Computed values

In2Ga2S3Se [P3m1] (+1.5% biaxial strain in the (0001) plane, other dimensions held) was studied in PBE+D3(BJ), where its E(ε) − E(0) equals 3.304 meV per atom and its average in-plane stress (σxx + σyy)/2 (tensile > 0) equals 1.518 GPa.
Within r2SCAN meta-GGA, C14 Laves phase Li2Ca is found to have an electronic density of states near the Fermi level (within about 0.4 eV) of 0.647 states/eV per atom.
Within DFT-LDA, monoclinic ZrO2 [P2_1/c, No. 14] ((010) plane strained biaxially by -0.75%) is found to have an a-axis lattice constant of 5.024 Å, a b-axis length of 5.188 Å, a cell parameter along the c axis of 5.186 Å, a ρ of 6.139 g/cm3, an average nearest-neighbor distance of 2.055 Å and a d_min(Zr–first shell) of 2.024 Å. Experimentally, ZrO2 (P21/c) has a = 5.151, b = 5.212, c = 5.317 Å (high-resolution neutron powder diffraction, on the paper's own axes). Experimentally, unstrained ZrO2 (α, monoclinic, P21/c) has a density of 5.68 g/cm³ (293 K).
Within r²SCAN+rVV10, Al2GaInAsSb3 [Pm, No. 6] (ε_[010] = -2%, uniaxial) is found to have a theoretical VBM–CBM gap of 0.34 eV.
Pb2TeS [P-4m2, No. 115] was studied in GGA-PBE, where its theoretical VBM–CBM gap equals 0.00 eV.
Ge3Si7 [Cm, No. 8] (ε_[010] = -2.4%, uniaxial) was studied in Tersoff (force field), where its E(ε) − E(0) equals 5.272 meV per atom and its uniaxial normal stress (compression negative) equals -3.324 GPa.
Within PET-OMAD-S (machine-learned potential), Sn2Ga3Ag3 [Pmm2, No. 25] is found to have an incompressibility of 66 GPa.
AgTi [Pm-3m, No. 221] was studied in GGA-PBE, where its electronic density of states near the Fermi level (within about 0.2 eV) equals 0.888 states/eV per atom, its average band velocity magnitude at EF equals 2.887 10⁵ m/s, its spin polarization near EF equals 5.67 %, its polycrystalline shear modulus in the Voigt-Reuss-Hill approximation equals 31.73 GPa, its Hill-averaged Young's modulus equals 86.84 GPa and its C11 equals 123.2 GPa.
FeLi3N2 [Ibam, No. 72] was studied in rSCAN, where its electronic density of states near the Fermi level (within about 0.4 eV) equals 0.391 states/eV per atom, its spin polarization near EF equals 44.98 % and its maximum local spin moment equals 1.960 μB.
w-AlN was studied in r2SCAN meta-GGA, where its polycrystalline shear modulus in the Voigt-Reuss-Hill approximation equals 132.4 GPa, its Hill-averaged Young's modulus equals 328.7 GPa, its ΔE relative to the ZB phase equals -24.36 meV per atom, its ν_VRH equals 0.242 and its empirical-model Hv equals 19.99 GPa. Experimentally, it has a shear modulus of 130 GPa (polycrystal, ultrasonic), a Young's modulus of 320 GPa (295 K, ultrasonic pulse-echo overlap), a Poisson's ratio of 0.25 (ceramic, hot-pressed) and a Knoop hardness of 1200 kgf/mm² (ceramic, 100 g load).
nordenskiöldine (CaB2SnO6) was studied in PW91, where its heat of formation equals -2.52 eV per atom.
InScN2 [P4/mmm, No. 123] (shear strain of +2.25% between the [100] and [001] directions) was studied in r2SCAN meta-GGA, where its E(ε) − E(0) equals 2.691 meV per atom and its stress in shear equals 3.176 GPa.
Within r2SCAN meta-GGA, ZrHfBa2O6 [P4/mmm, No. 123] is found to have a volume of 14.7 A^3/atom.
MnTaN2 [P-6m2] was studied in WC (remark: not the ground state), where its electronic density of states near the Fermi level (within about 0.2 eV) equals 0.493 states/eV per atom, its average band velocity magnitude at EF equals 1.988 10⁵ m/s, its spin polarization near EF equals 69.49 % and its maximum local spin moment equals 2.104 μB.
Within GGA-PBEsol, Co4Mn3WP4 [Pm, No. 6] (remark: doubtful: it includes the strain energy of another functional's geometry) is found to have a heat of formation of -0.63 eV per atom.
NbCrSi [P-62m] was studied in GGA-PBEsol, where its ρ equals 7.005 g/cm3, its average nearest-neighbor distance equals 2.458 Å, its a-axis lattice constant equals 6.583 Å, its cell parameter along the c axis equals 3.278 Å and its average distance from the Si site to its 9 nearest neighbors equals 2.521 Å. Experiment gives it a density of 6.6 g/cm³ (Fe2P type, direct density measurement) and a = 6.597, c = 3.354 Å (Fe2P type).